orthorhombic Mn4Li12SO11 (#38) was studied in PBEsol (remark: not the ground state), where its net magnetization equals 0.56 μ_B/atom.

trigonal GeSi3C3Sn (#156) (+2.4% biaxial strain in the (11-20) plane) was studied in PBE (remark: doubtful), where its energy relative to the unstrained structure equals 15.01 meV per atom.

Within PBE+D3(BJ), trigonal MoWS2Se2 (#156) (+0.75% biaxial strain in the (0001) plane) is found to have a conduction-band effective mass of 0.58 mₑ.

Within LDA, a nanosheet of PtSnZr2Se8 is found to have a unit-cell edge length a of 7.401 Å, a length of lattice vector b of 12.68 Å, a ⟨d_NN⟩ of 2.561 Å and a height difference Δz between the highest and lowest atoms of 3.226 Å.

WC-type NbN (P-6m2) was studied in PET-MAD-S 1.6 (machine-learned potential), where its elastic modulus C44 equals 197.8 GPa, its Voigt-Reuss-Hill Poisson ratio ν_VRH equals 0.198, its longitudinal sound velocity v_l (polycrystalline) equals 8.006 km s⁻¹, its polycrystalline transverse sound velocity equals 4.915 km s⁻¹ and its θ_D from the mean sound velocity equals 727.0 K. In experiments on NbN (hexagonal epsilon-NbN, P63/mmc), the Poisson's ratio is 0.272 (ceramic, 300 K, ultrasonic interferometry), the longitudinal speed of sound is 8.77 km/s (ceramic, 300 K, ultrasonic interferometry), the transverse speed of sound is 4.91 km/s (ceramic, 300 K, ultrasonic interferometry) and the Debye temperature is 738 K (ceramic, 300 K, from elastic constants, ultrasonic interferometry).

A nanosheet of ZnSnSe2 was studied in PBEsol+D3(BJ) (remark: doubtful), where its electron affinity equals 4.09 eV.

Within r2SCAN, orthorhombic nickel germanide (#62) (remark: doubtful: it includes the strain energy of another functional's geometry) is found to have an E_form of -0.27 eV atom⁻¹.

Within PBE, rhombohedral strontium titanate (#160) is found to have a computed lowest direct bandgap of 2.629 eV. When SrTiO3 (cubic perovskite, Pm-3m) is measured, the smallest direct gap is 3.77 eV (single crystal, 300 K, spectroscopic ellipsometry).

Within PET-OMAD-S (machine-learned potential), monoclinic GaInO3 (#8) (+3% uniaxial strain along [010]) is found to have an energy relative to the unstrained structure of 6.630 meV per atom and a σ_uniaxial (tensile > 0) of 5.765 GPa.

cubic GeTe (Fm-3m) was studied in GW (G₀W₀@PBE) (remark: doubtful: the gap is so narrow that the bands may be crossed or inverted), where its computed electronic band gap equals 0.12 eV. In experiments on GeTe (amorphous), the optical gap is 0.7 eV (298 K, Tauc gap).

Within LDA, cubic Al4ZnCdO8 (#216) (+4.5% uniaxial strain along [110]) is found to have a conduction-band effective mass of 0.30 mₑ.

Within PBEsol0, trigonal SiGe (#156) (+1.6% biaxial strain in the (0001) plane, other dimensions held) is found to have a computed lowest direct bandgap of 1.442 eV.